DFT results

Q: What does HSE06 give for La$_{2}$AsTe [R$\bar{3}$m] (under biaxial strain of -0.5% in the (11$\bar{2}$0) plane) (remark: without LO-TO splitting)?
A: The highest optical phonon frequency at Γ is 178 cm⁻¹.

Task: estimate the PBEsol result for NaGeAs [P6$_{3}$mc] (remark: without LO-TO splitting).
Answer: highest optical phonon frequency at Γ 270 cm⁻¹

Task: estimate the PBEsol result for Cd$_{5}$SeTe$_{4}$ [I$\bar{4}$] (remark: without LO-TO splitting).
Answer: highest optical phonon frequency at Γ 174 cm⁻¹

Q: What does r2SCAN give for SrCaPt3Zn [R3m] (+0.75% uniaxial strain along [1-100]) (remark: without LO-TO splitting)?
A: The highest optical phonon frequency at Γ is 217 cm⁻¹.

Task: estimate the rVV10 result for HfS$_{2}$ [R$\bar{3}$m] (remark: without LO-TO splitting).
Answer: highest optical phonon frequency at Γ 321 cm⁻¹
Measurements on HfS2 (1T, P-3m1) find a highest zone-centre phonon of 340.2 cm⁻¹ (300 K, Raman scattering).

Task: estimate the r2SCAN result for FeSb$_{2}$ [I4/mcm] (remark: doubtful; without LO-TO splitting).
Answer: highest optical phonon frequency at Γ 144 cm⁻¹
As measured, FeSb2 (Pnnm) has a highest zone-centre phonon of 277 cm⁻¹ (at 5 K, by infrared reflectance, on a single crystal).

Task: estimate the PET-OMAD-S (machine-learned potential) result for CaLaNiCu [Amm2] (-3% uniaxial strain along [001]) (remark: doubtful: it relaxed to a cell whose proportions differ from the given one's by over 8%; without LO-TO splitting).
Answer: highest optical phonon frequency at Γ 205 cm⁻¹

Task: estimate the r2SCAN result for InAu2AsS4 [P1] (remark: without LO-TO splitting).
Answer: highest optical phonon frequency at Γ 367 cm⁻¹